rock-salt TlBr / r²SCAN+rVV10 / formation energy -0.9 eV per atom; vs experimental value: TlBr (Pm-3m): formation enthalpy = -41.5 kcal/mol (298 K)
AgZnAs (space group F-43m, cubic) / HSE06 / formation energy 0.0 eV per atom
ThUN2 (space group R-3m, rhombohedral) / r2SCAN / formation energy -1.6 eV per atom
Tl2WBr6 (space group I4/m, tetragonal) / r²SCAN+rVV10 / formation energy -0.8 eV per atom
CsCd2ScTe4 (space group P3m1, trigonal) / r2SCAN / formation energy -1.0 eV per atom
Li2MnF4 (space group P1) / r2SCAN / formation energy -3.0 eV per atom
beta-NiC2O4 / r²SCAN+U / formation energy -1.3 eV per atom; vs experimental value: formation enthalpy = -855.1 kJ/mol, or -1.266 eV/atom (powder)
Lu2Po2Te (space group R-3m, rhombohedral) / HSE06+D3 / formation energy -1.3 eV per atom
ScMoF6 (space group Fm-3m, cubic) / r2SCAN / formation energy -3.4 eV per atom
NiMnCl6 (space group R-3, rhombohedral) / r²SCAN+rVV10 / formation energy -1.1 eV per atom
BaHfF6 (space group Cmme, orthorhombic) / HSE06 / formation energy -4.0 eV per atom
tetragonal SrTiO3 / HSE06 / formation energy -3.3 eV per atom; vs experimental value: SrTiO3 (Pm-3m): formation enthalpy = -1672.4 kJ/mol, or -3.4666 eV/atom (298 K)
CsFeTiO4 (space group F-43m, cubic) / r2SCAN / formation energy -2.5 eV per atom
YPd2Pt (space group P4/mmm) / r2SCAN / formation energy -1.0 eV per atom
Li2FeCrO4 (space group P2/c, monoclinic) / PBE / formation energy -1.8 eV per atom
Lu4Ag4O9 (space group Pm) / r2SCAN / formation energy -2.3 eV per atom